r2SCAN run on hexagonal TiSiC2 (space group P63mc) finished: mean electron effective mass = 0.39 m_e
r2SCANh run on α-quartz SiO2 finished: calculated smallest direct gap = 7.709 eV; vs measured: SiO2 (P42/mnm): optical gap = 8.75 eV (single crystal, 290 K, optical absorption threshold)
r2SCAN run on Heusler ZnNi2Ge finished: bulk modulus = 176 GPa
WC run on trigonal MgGeN2 (space group P3m1) (remark: doubtful: the gap is so narrow that the bands may be inverted) finished: mean electron effective mass = 0.12 m_e
PBE run on ZrSiGe2 (space group Cm) finished: density = 5.412 g/cm³, mean distance to the nearest neighbour = 2.583 Å, lattice constant a = 16.18 Å, lattice constant b = 3.734 Å, lattice constant c = 10.63 Å, β of the conventional cell = 130.7 °
PBEsol run on trigonal Sn3CGe2 (space group P3m1) finished: density = 5.882 g/cm³, mean distance to the nearest neighbour = 2.419 Å, lattice constant a = 4.063 Å, lattice constant c = 10.14 Å, mean distance from the Sn site to its first shell of neighbours = 2.490 Å
PBEsol run on alpha-LiH2N (space group I-4), +1.5% shear strain between [001] and [110] finished: mean distance to the nearest neighbour = 1.295 Å, shortest distance from H to its first shell of neighbours = 1.036 Å, longest distance from H to its first shell of neighbours = 1.038 Å
r2SCAN run on AlGa2Sb3S9, sheet (remark: doubtful) finished: electron affinity = 5.0 eV
MACE-MPA-0 (machine-learned potential) run on tetragonal AlScAs2 (space group I41/amd) finished: shear modulus (Hill average) = 34.71 GPa, Young's modulus (Hill average) = 90.86 GPa, energy relative to the P4/mmm structure = 6.20 meV/atom
AM05 run on cubic W2CsN6 (space group Fd-3m), on the lattice of CsW2O6 finished: density of states within about 0.4 eV of the Fermi level = 0.933 states/eV per atom
PBEsol run on GeSn2N4 (space group Pm) finished: volume = 15 Å³/atom
PBEsol run on cubic LiPtSi (space group F-43m), +1% biaxial strain in the (001) plane finished: lowest optical phonon at the zone centre (negative if imaginary) = 259.4 cm⁻¹
PBE+D3(BJ) run on monoclinic ZrS2 (space group P21/c) finished: energy relative to the P42/nmc structure = -166.9 meV/atom
r2SCAN run on tetragonal NbZrPb2O6 (space group P4/mmm), -1% biaxial strain in the (001) plane finished: lattice constant a = 5.755 Å, lattice constant c = 4.142 Å, density = 8.406 g/cm³, mean distance to the nearest neighbour = 2.191 Å, shortest distance from O to its first shell of neighbours = 1.989 Å, longest distance from O to its first shell of neighbours = 2.080 Å
PBEsol run on rhombohedral Zn3Cd2O5 (space group R3m) finished: volume = 13 Å³/atom
WC run on BiSb3Se3Te3, nanosheet finished: calculated smallest direct gap = 0.914 eV
HSE06@PBE run on Ca2SbH (space group P-6m2), at 6 GPa finished: calculated smallest direct gap = 2.504 eV
optB88-vdW run on cubic Al2PtCo (space group Fm-3m) finished: net magnetic moment = 0.3 μB/atom
HSE06@PBE run on CaCO3 (space group Pnma), +0.8% biaxial strain in the (001) plane finished: calculated smallest direct gap = 7.040 eV
r2SCAN run on Ge5Si11 (space group Pm), -1% biaxial strain in the (010) plane finished: lattice constant a = 6.644 Å, lattice constant b = 3.896 Å, lattice constant c = 12.69 Å, density = 3.397 g/cm³, mean distance to the nearest neighbour = 2.355 Å, shortest distance from Ge to its first shell of neighbours = 2.368 Å
PBEsol run on cubic CoHfSi (space group F-43m) finished: formation energy = -0.6 eV/atom
r2SCAN run on cubic SrTiO3 (space group Pm-3m), +1% biaxial strain in the (001) plane finished: volume = 12 Å³/atom; vs measured: unstrained SrTiO3 (Pm-3m): volume = 11.85 Å³/atom (diffraction)
PBEsol run on orthorhombic Ti7HfSi8 (space group Pmmm) finished: density of states within about 0.4 eV of the Fermi level = 0.585 states/eV per atom
LDA run on HfGeO4 (space group P-4m2), at 8 GPa (remark: doubtful) finished: hole mass (harmonic mean over directions) = 1.541 m_e